ordered Sn0.5Si0.5Ge2Pb [Amm2, No. 38] by DFT-PBE => average volume per atom 29.4 Å3/atom
Ag4BrCl3 [P-43m] by r²SCAN+D3(BJ) => average volume per atom 27.1 Å3/atom
diamond cubic Si [Fd-3m, No. 227] by DFT-PBEsol => average volume per atom 20.0 Å3/atom; vs experiment: volume 20.02 Å³/atom (diffraction)
SnZnSe2 [R3m, No. 160] by SevenNet-0+D3(BJ) (machine-learned potential) => average volume per atom 26.9 Å3/atom
In3Sb3SeTe4S4 [Cm, No. 8] by PBE+D3(BJ) => average volume per atom 26.7 Å3/atom
ordered PdSi0.25Ge0.75 [Pm, No. 6] by PET-OMAD-S (machine-learned potential) => average volume per atom 15.5 Å3/atom
Na2HF [P4/mmm] by DFT-PBEsol => average volume per atom 12.9 Å3/atom
ordered Hf0.5Zr0.5SeTe [P2/m, No. 10] by PBE+D3(BJ) => average volume per atom 26.5 Å3/atom